Simulation summary

We ran vdW-DF2 on Mo₂SeTe₃ (space group Pm, no. 6) (+1.5% axial strain in the [100] direction) and found that its volume is 28.6 Å³/atom. We ran PET-MAD-S 1.6 (machine-learned potential) on A15 V3Ga (space group Pm-3n) (+3% biaxial strain in the (001) plane) and found that its volume is 13.9 Å³/atom. We ran SOGGA on the Zr-Ti-Cu-Ag compound Zr₆Ti₄CuAg (space group I4/mmm, no. 139) and found that its volume is 18.9 Å³/atom. Experimentally, SnSe2 (P-3m1) has a volume of 25.74 Å³/atom (diffraction). We ran rVV10 on 1T-SnSe₂ (space group P3̄m1, no. 164) and found that its volume is 27.0 Å³/atom. When tantalum selenide (Ta₂Se₅) (space group Cmmm, no. 65) is calculated with SCAN+rVV10, the volume is 27.8 Å³/atom. When the V-Pd-Au compound VPd₃Au₂ (space group Cmmm, no. 65) is calculated with DFT-PBEsol (remark: not the ground state), the volume is 15.1 Å³/atom. When strontium titanium tin oxide (Sr₃Ti₂SnO₉) (space group P3̄m1, no. 164) is calculated with MACE-MPA-0 (machine-learned potential), the volume is 12.7 Å³/atom. Experiment gives unstrained NiSi (Pnma) a volume of 12.15 Å³/atom (diffraction). We ran DFT-r2SCAN on MnP-type NiSi (space group Pnma, no. 62) ((001) in-plane biaxial strain of +3%) and found that its volume is 12.3 Å³/atom. We ran PET-OMAD-S (machine-learned potential) on the Pt-Cu-Al compound Pt₂CuAl (space group Fm3̄m, no. 225) and found that its volume is 13.6 Å³/atom. When the Sr-Ba compound SrBa (space group Pm3̄m, no. 221) is calculated with TM, the volume is 57.6 Å³/atom. When the Nb-Ga-Al compound Nb₂GaAl₃ (space group R3̄m, no. 166) (under an applied pressure of 6 GPa) is calculated with BEEF-vdW, the volume is 15.2 Å³/atom. When aluminum niobium boride (AlNb₂B₆) (space group P6/mmm, no. 191) is calculated with PET-OMat-S (machine-learned potential), the volume is 9.1 Å³/atom. We ran PET-OMat-S (machine-learned potential) on nickel gallium silicide (Ni₂GaSi) (space group P4/mmm, no. 123) and found that its volume is 11.8 Å³/atom. We ran DFT (LDA) on PbMgSeTe (space group R3m) and found that its volume is 26.0 Å³/atom. We ran PET-MAD-S 1.6 (machine-learned potential) on the Ni-Ag-Au-In compound Ni₃AgAu₂In₆ (space group R3̄, no. 148) and found that its volume is 19.7 Å³/atom. When cesium calcium selenide (Cs₂CaSe₂) (space group Ibam, no. 72) is calculated with DFT-PBEsol, the volume is 40.4 Å³/atom. We ran DFT-PBEsol on Cs2BeO2 (space group I4/mmm) and found that its volume is 23.6 Å³/atom. We ran LAK on B3N2As (space group P3m1) and found that its volume is 8.5 Å³/atom. We ran DFT-PBEsol on the Cr-Mo-Ru compound CrMo₃Ru₂ (space group R3̄m, no. 166) ((112̄0) in-plane biaxial strain of +1.2%) and found that its volume is 14.6 Å³/atom. We ran PET-MAD-S 1.6 (machine-learned potential) on Cs₄SiGeS₆ (space group Cm, no. 8) and found that its volume is 34.2 Å³/atom. We ran r²SCAN+D3(BJ)-ATM on zinc germanide (Zn₂Ge) (space group Fm3̄m, no. 225) and found that its volume is 17.4 Å³/atom. When Cd3Mg2SeTe4 (space group R3m) is calculated with DFT-PBEsol, the volume is 32.6 Å³/atom. We ran DFT-PBEsol on V9Ti2Re (space group Cmmm) (+2% biaxial strain in the (010) plane) and found that its volume is 13.7 Å³/atom. We ran DFT-HSE06 on palladium indium fluoride (Pd₂InF₈) (space group C2/m, no. 12) and found that its volume is 14.3 Å³/atom. We ran DFT-r2SCAN on Mg2Rh4ZnSi (space group P4/mmm) and found that its volume is 13.5 Å³/atom. Experimentally, YNbO4 (C2/c) has a volume of 12.22 Å³/atom (diffraction). We ran MACE-MPA-0+D3(BJ) (machine-learned potential) on tetragonal YNbO4 (space group I41/a) and found that its volume is 12.7 Å³/atom. We ran HSE12s on calcium nickel gold silicide (CaNiAuSi₂) (space group I4̄m2, no. 119) and found that its volume is 17.0 Å³/atom. We ran DFT (LDA) on Sn₃S₂BrCl (space group Cm, no. 8) (remark: doubtful: it relaxed to a cell whose proportions differ from the given one's by over 8%) and found that its volume is 27.3 Å³/atom. When the Sc-Ru-Co compound Sc₂RuCo₃ (space group R3̄m, no. 166) is calculated with HISS (remark: doubtful), the volume is 15.6 Å³/atom. We ran BEEF-vdW on Zn4SSe2Te (space group I-42m) (-1% uniaxial strain along [001]) and found that its volume is 24.4 Å³/atom. When LaZnPO (space group R3̄m, no. 166) is calculated with r²SCAN+D3(BJ), the volume is 18.2 Å³/atom. When strontium calcium selenide (SrCa₂Se₃) (space group P3̄m1, no. 164) is calculated with PET-OMat-S (machine-learned potential), the volume is 28.1 Å³/atom.